Crystal; Space group; System; Theory; Remark; Result; observed
potassium manganese selenide (KMn₄Se₈); R-3m; -; r2SCAN meta-GGA; -; formation energy from the elements -0.81 eV atom⁻¹; -
cesium zirconium tungsten oxide (Cs₂ZrW₃O₁₂); C2; -; r2SCAN+rVV10; -; "maximum acousto-optic figure of merit M_2 for longitudinal waves 23.48 10⁻¹⁵ s³/kg; maximum Brillouin figure of merit n⁷p²/(ρv) 312 10⁻⁹ m² s/kg; pressure derivative of the average refractive index (dn/dP) 9.03 10⁻³ per GPa; maximum stress-optic coefficient 14.89 per TPa"; -
PdCu4; Cmmm; -; r2SCAN meta-GGA; -; B_0 168 GPa; -
Nb₂BN; Cmcm; -; r2SCAN meta-GGA; -; calculated bandgap energy 0.00 eV; -
CdGeN₂; Pna2₁; -; r2SCAN+rVV10; -; "ρ 6.80 g/cm^3; decomposition energy ΔE_d (compound minus competing phases) -26 meV per atom; cohesive energy (E_coh) 3.91 eV atom⁻¹"; -
lanthanum tantalum nitride (La₃Ta₂N₆); I4/mmm; -; optB86b-vdW; -; volume 15.1 Å³ per atom; volume = 15.38 Å³/atom (293 K, diffraction)
La₄Sb₂O₉; P1; -; r2SCANh; without LO-TO splitting; highest Γ-point phonon frequency 697 cm-1; -
magnesium cadmium zinc telluride (MgCdZn₂Te₄); I-4; (103) slab; r2SCAN meta-GGA; -; specific surface energy 0.46 J m⁻²; -